Simulation summary

Crystal & Symmetry & Functional & Atomic volume [Å³/atom] & experiment \\
\hline
Bi2Ca & I41/amd & r2SCAN+rVV10 & 31 & Bi2Ca (Cmcm): volume = 30.82 Å³/atom (diffraction) \\
InAuMg2 & P4/mmm & r2SCAN meta-GGA & 20 & - \\
InScO3 & R3c & r2SCANh & 12 & - \\
AlBeF5 & C2/c & r2SCAN meta-GGA & 11 & - \\
GeTe3O8 & Ia-3 & r2SCAN meta-GGA & 14 & - \\
LaCa2Na5N2 & R-3m & vdW-DF-cx & 29 & - \\
K2LiVO4 & P21/c & r2SCAN meta-GGA & 16 & K2LiVO4 (C2/m): volume = 15.24 Å³/atom (diffraction) \\
W3TiB4 & Pmm2 & r2SCAN meta-GGA & 10 & - \\
CuCeRbSe3 & Cmcm & r2SCAN+rVV10 & 28 & - \\
KNaPtO2 & Pmmn & r2SCAN meta-GGA & 16 & - \\
α-pentatantalum trisilicide & I4/mcm & r2SCAN meta-GGA & 16 & volume = 15.44 Å³/atom (diffraction) \\
YScTe2Se2 & P-1 & r2SCAN meta-GGA & 28 & - \\
silicon carbide & Pm-3n & HSE06 hybrid DFT & 13 & SiC (24-layer polytype, R3m): volume = 10.37 Å³/atom (diffraction) \\
Li4Pd3Pt & P-6m2 & r2SCAN meta-GGA & 14 & - \\
KSb2O4 & Fd-3m & r2SCAN+rVV10 & 17 & - \\
TbBiO3 & R-3 & HSE06 hybrid DFT & 16 & - \\
KHI2 & I4/mcm & r2SCANh & 35 & - \\
Ba2Nb3O9 & P-3m1 & r2SCAN meta-GGA & 14 & - \\
laurite (ruthenium disulfide) & - & HSE06 hybrid DFT & 15 & volume = 14.72 Å³/atom (diffraction) \\
LiK8Te & P3m1 & r2SCAN meta-GGA & 63 & - \\
NbNaO2 & P63/mmc & r2SCAN+rVV10 & 11 & volume = 11.01 Å³/atom (diffraction) \\
RuY3Se2 & Immm & r2SCAN meta-GGA & 24 & - \\
Cs11In2O6 & P21/c & r2SCAN meta-GGA & 44 & - \\
BiSbS3 & R3m & r2SCAN+rVV10 & 25 & - \\